DFT results

At the PBE+D3 level, SrCaSn₂O₆ in Fm-3m shows a V/N of 13.8 Å^3/atom.
According to DFT (PBE), SrAl₂Ga₂ in P-3m1 (remark: doubtful: the k-mesh, or the interpolation on it, may be too coarse) has a V/N of 24.8 Å^3/atom.
According to r2SCAN+D3(BJ), Ti2Sn2S5Se3 in Pm has a near-Fermi-level density of states (DOS, window half-width ≈ 0.4 eV) of 0.197 states/eV per atom.
According to PBE+SOC, CsCl-type AlPd has a near-Fermi-level density of states (DOS, window half-width ≈ 0.2 eV) of 0.317 states/eV per atom.
At the SevenNet-0 (machine-learned potential) level, MnPO4 in Cmcm (-2% biaxial strain in the (001) plane) shows a strain energy Es of 5.220 meV/atom and an average of the two in-plane principal stresses (tension taken as positive) of -3.786 GPa.
At the PBE+U level, Li₆VCr₂F₁₈ in P-3m1 shows a maximum atom-resolved spin moment of 2.030 Bohr magnetons.
As measured, BiOBr (layered BiOBr, P4/nmm) has a refractive index of 2.2 (nanostructure, at 1550 nm, in the basal plane, spectral ellipsometry). At the DFT (r2SCAN) level, BiOBr in Pnma (+0.75% biaxial strain in the (001) plane) shows a min. optical phonon freq. at Γ (imag. as negative) of 30.85 cm-1, an orientationally averaged electronic relative permittivity εr,∞ of 5.697 and a static refractive index n(0) averaged over directions of 2.387.
According to DFT (PBEsol), Li12ReMoN8 in P-4m2 has an E_form of -0.74 eV/atom.
According to DFT-LDA, RuIr5 in C2/m (-2.4% uniaxial strain along [001]) has a near-Fermi-level density of states (DOS, window half-width ≈ 0.2 eV) of 0.816 states/eV per atom, a strain energy Es of 17.18 meV/atom and a uniaxial stress (tension positive) of -16.90 GPa.
At the rSCAN level, Tl₃AsO₃ in R3m shows a V/N of 21.0 Å^3/atom.
At the DFT (PBEsol) level, CoNiB in Fmmm shows a near-Fermi-level density of states (DOS, window half-width ≈ 0.2 eV) of 0.799 states/eV per atom, a spin polarization around the Fermi energy of -16.05 % and a maximum atom-resolved spin moment of 0.573 Bohr magnetons.
According to DFT (r2SCAN), InGaAl₃P₅ in Imm2 (-2.4% biaxial strain parallel to (010)) has a calculated minimum direct energy gap of 1.462 eV.
As measured, unstrained CaO (lime, Fm-3m) has a density of 3.346 g/cm³ (single crystal, 298 K). At the DFT (PBE) level, rock-salt CaO in Fm-3m (+3% biaxial strain parallel to (001)) shows a ρ_calc of 3.147 g cm⁻³, a ⟨dNN⟩ of 2.382 Å, a distance from calcium to the closest atom in its first coordination shell of 2.382 Å, a distance from calcium to the furthest atom in its first coordination sphere of 2.492 Å and a perpendicular strain ε⊥ along the (001) normal of -1.563 %.
At the DFT (PBEsol) level, LiFeP₂O₇ in P2₁ (+3% equibiaxial strain in (001), other strain components zero) shows a net magnetic moment μ of 0.45 μB per atom.
At the HSE06@PBE level, Al₂PAs in Cc shows a calculated minimum direct energy gap of 2.132 eV.
At the HSE06@PBE level, SnSi5C6 in R3 (+0.8% biaxial strain in the (0001) plane) shows a calculated minimum direct energy gap of 3.674 eV.